| compound | symmetry | case | functional | result | observed |
|---|---|---|---|---|---|
| Ga₃AlAs₄ | Amm2 | uniaxial [001] strain of -1.5% | HSE06@PBE | computed lowest direct band-gap energy E_dir 1.070 eV | Ga0.75Al0.25As (alloy, F-43m): band gap 1.81 eV (film, 300 K, direct, reflectivity) |
| tetragonal SrHfO3 | I4/mcm | - | HSEsol | computed lowest direct band-gap energy E_dir 5.721 eV | SrHfO3 (Pnma): band gap 6.1 eV (film, spectroscopic ellipsometry) |
| titanium orthosilicate | C2 | - | DFT (PBE) | computed lowest direct band-gap energy E_dir 3.540 eV | - |
| Ga₃AlP₄ | P3m1 | +2% axial strain along [0001] at fixed cross-section | GW (G₀W₀@PBEsol) | computed lowest direct band-gap energy E_dir 2.372 eV | - |
| cesium hexafluorosilicate | Fm-3m | uniaxial [111] strain of +1% | DFT (LDA) | computed lowest direct band-gap energy E_dir 7.437 eV | - |
| GeSi2N4 | Imma | +3.38% shear strain between [010] and [001] | DFT (PBEsol) | computed lowest direct band-gap energy E_dir 1.732 eV | - |
| zinc telluride | P3m1 | - | revPBE | computed lowest direct band-gap energy E_dir 1.415 eV | ZnTe (zinc blende, F-43m): band gap 2.25 eV |
| cubic SrF2 | Fm-3m | - | HSE06@PBE | computed lowest direct band-gap energy E_dir 9.206 eV | - |
| SnWO₅ | Pm | - | PBE0@PBE | computed lowest direct band-gap energy E_dir 3.386 eV | - |
| LiBeAs | P4/nmm | - | AM05 | computed lowest direct band-gap energy E_dir 1.234 eV | - |
| lead hafnate | Pbam | - | WC | computed lowest direct band-gap energy E_dir 2.605 eV | band gap 3.4 eV (perovskite, optical measurement) |
| ZrTi₃O₈ | C222 | - | hybrid DFT (HSE06) | computed lowest direct band-gap energy E_dir 3.680 eV | - |
| SrZn₂P₂ | P-3m1 | - | DFT (PBEsol) | computed lowest direct band-gap energy E_dir 0.897 eV | smallest direct gap 1.89 eV (powder, diffuse reflectance) |
| Zr3Ge3N8 | R-3m | - | DFT (LDA) | computed lowest direct band-gap energy E_dir 1.421 eV | - |
| ilmenite-type manganese metagermanate | R-3 | - | hybrid DFT (HSE06) | computed lowest direct band-gap energy E_dir 3.647 eV; maximum local spin moment 4.556 μB | ordered moment 4.6 μB (for Mn, at 4.2 K, by neutron diffraction, on a powder) |
| magnesium tin nitride | P3m1 | - | HSEsol | computed lowest direct band-gap energy E_dir 0.538 eV | MgSnN2 (alloy, Fm-3m): band gap 2.3 eV |